DFT results

When monoclinic Pt3Co (C2/m) is calculated with DFT (LDA), the magnetic moment per atom is 0.7 μB per atom. Measurements on Co0.25Pt0.75 (Pm-3m) find a saturation moment per atom of 0.7 μB.
When orthorhombic AuCo2Fe2Ti (Imm2) is calculated with r2SCAN+rVV10 (remark: doubtful), the magnetic moment per atom is 1.2 μB per atom.
We ran DFT (LDA) on tetragonal RhCo4 (I4/m) (+2% equibiaxial strain in (001), other strain components zero) and found that its magnetic moment per atom is 1.5 μB per atom.
We ran vdW-DF-C09 on tetragonal PtCu2Ni (P4/mmm) (keeping the NiCu2In lattice) and found that its magnetic moment per atom is 0.1 μB per atom.